Al4NP2Bi in Pmm2, on the lattice of Ga4NP2Bi; r²SCAN (remark: without LO-TO splitting); maximum zone-center phonon frequency (no LO-TO splitting) 490 cm^-1
cubic AgF$_{6}$Se in Fm$\bar{3}$m, fixed AgTeF$_{6}$ cell; GGA-PBEsol (remark: without LO-TO splitting); maximum zone-center phonon frequency (no LO-TO splitting) 435 cm^-1
tetragonal Co$_{5}$Cr in P4/mmm; GGA-PBEsol (remark: without LO-TO splitting); maximum zone-center phonon frequency (no LO-TO splitting) 270 cm^-1
CsBeBrCl2 in Cc, -2.4% uniaxial strain along [100]; GGA-PBEsol (remark: without LO-TO splitting); maximum zone-center phonon frequency (no LO-TO splitting) 606 cm^-1
orthorhombic MnW$_{3}$ in Cmmm; HSE06 (remark: doubtful; without LO-TO splitting); maximum zone-center phonon frequency (no LO-TO splitting) 247 cm^-1
orthorhombic NbSi in Pnma; r²SCAN (remark: without LO-TO splitting); maximum zone-center phonon frequency (no LO-TO splitting) 442 cm^-1
tetragonal FeNbNiSi$_{2}$ in I$\bar{4}$m2; HSE06 (remark: without LO-TO splitting); maximum zone-center phonon frequency (no LO-TO splitting) 555 cm^-1
rhombohedral Sc$_{2}$SeTe in R$\bar{3}$m; HISS (remark: without LO-TO splitting); maximum zone-center phonon frequency (no LO-TO splitting) 256 cm^-1
orthorhombic Pt$_{2}$Ta in Immm, shear strain of +3.6% between the [100] and [010] directions; PET-MAD-S 1.6 (machine-learned potential) (remark: without LO-TO splitting); maximum zone-center phonon frequency (no LO-TO splitting) 167 cm^-1
rhombohedral AsBiLu$_{2}$ in R$\bar{3}$m, biaxially strained by +2.4% in the (0001) plane, cell otherwise fixed; GGA-PBEsol (remark: without LO-TO splitting); maximum zone-center phonon frequency (no LO-TO splitting) 156 cm^-1
cubic Ba$_{2}$MgO$_{6}$Se in Fm$\bar{3}$m; PET-OMAD-S (machine-learned potential) (remark: without LO-TO splitting); maximum zone-center phonon frequency (no LO-TO splitting) 671 cm^-1
trigonal Ta$_{5}$W in P$\bar{3}$m1; vdW-DF3-opt2 (remark: without LO-TO splitting); maximum zone-center phonon frequency (no LO-TO splitting) 176 cm^-1
Sc3Ag2Zn in P4/mmm, on the lattice of Sc3Cu2Zn; MACE-MPA-0 (machine-learned potential) (remark: without LO-TO splitting); maximum zone-center phonon frequency (no LO-TO splitting) 210 cm^-1
trigonal F$_{6}$Tl$_{2}$Zr in P$\bar{3}$m1; SOGGA (remark: without LO-TO splitting); maximum zone-center phonon frequency (no LO-TO splitting) 566 cm^-1
Cu3Au-type Pt$_{3}$Zr, (001) biaxial strain, ε = -1.5%; r²SCAN (remark: without LO-TO splitting); maximum zone-center phonon frequency (no LO-TO splitting) 182 cm^-1
cubic CoSiV in F$\bar{4}$3m, (001) biaxial strain, ε = +0.8%; PET-OMat-S (machine-learned potential) (remark: without LO-TO splitting); maximum zone-center phonon frequency (no LO-TO splitting) 358 cm^-1
monoclinic BaCO3 in P21/m; r²SCAN (remark: without LO-TO splitting); maximum zone-center phonon frequency (no LO-TO splitting) 1442 cm^-1 [expt.: BaCO3 (Pnma): highest zone-centre phonon 1520 cm⁻¹ (unpolarised Raman)]
Mg2STe in I-42d, at 2 GPa; GGA-PBEsol (remark: without LO-TO splitting); maximum zone-center phonon frequency (no LO-TO splitting) 358 cm^-1
rhombohedral GaIn$_{2}$N$_{5}$Sc$_{2}$ in R$\bar{3}$m; PET-OMAD-S (machine-learned potential) (remark: without LO-TO splitting); maximum zone-center phonon frequency (no LO-TO splitting) 619 cm^-1
TaIrAl in Imma; HSE06 (remark: without LO-TO splitting); maximum zone-center phonon frequency (no LO-TO splitting) 544 cm^-1
IrCsSe2 in R-3m, #166, lattice parameters set to CsIrS2 values; GGA-PBEsol (remark: without LO-TO splitting); maximum zone-center phonon frequency (no LO-TO splitting) 255 cm^-1
monoclinic AsGe$_{2}$Hg$_{2}$Sb$_{3}$ in C2; PET-OMat-S (machine-learned potential) (remark: without LO-TO splitting); maximum zone-center phonon frequency (no LO-TO splitting) 222 cm^-1
monoclinic BiNa$_{2}$O$_{4}$Y in P2/m; HSE06 (remark: without LO-TO splitting); maximum zone-center phonon frequency (no LO-TO splitting) 490 cm^-1
tetragonal GeO$_{4}$Sn in P$\bar{4}$2$_{1}$m; GGA-PBEsol (remark: without LO-TO splitting); maximum zone-center phonon frequency (no LO-TO splitting) 781 cm^-1
tetragonal As$_{2}$HfIr$_{2}$Zr in P$\bar{4}$m2; r²SCAN (remark: without LO-TO splitting); maximum zone-center phonon frequency (no LO-TO splitting) 244 cm^-1
Hg2MgSeTe2 in Cm; GGA-PBEsol (remark: without LO-TO splitting); maximum zone-center phonon frequency (no LO-TO splitting) 277 cm^-1
rhombohedral MgSe$_{2}$Zn in R3m; r²SCAN (remark: without LO-TO splitting); maximum zone-center phonon frequency (no LO-TO splitting) 296 cm^-1
trigonal InLiTe$_{2}$ in P$\bar{3}$m1, under uniaxial strain of +0.75% in the [11$\bar{2}$0] direction; PET-OMat-S (machine-learned potential) (remark: without LO-TO splitting); maximum zone-center phonon frequency (no LO-TO splitting) 217 cm^-1
tetragonal Hg$_{5}$S$_{2}$Se$_{3}$ in I$\bar{4}$m2; GGA-PBEsol (remark: without LO-TO splitting); maximum zone-center phonon frequency (no LO-TO splitting) 240 cm^-1
triclinic GeN$_{2}$OSi in P1, (001) biaxial strain, ε = -0.75%; GGA-PBEsol (remark: without LO-TO splitting); maximum zone-center phonon frequency (no LO-TO splitting) 938 cm^-1
orthorhombic GaMg$_{2}$Pd$_{2}$ in Immm; GGA-PBEsol (remark: without LO-TO splitting); maximum zone-center phonon frequency (no LO-TO splitting) 292 cm^-1
tetragonal AlHf$_{4}$Ni in I422; HSE06 (remark: without LO-TO splitting); maximum zone-center phonon frequency (no LO-TO splitting) 341 cm^-1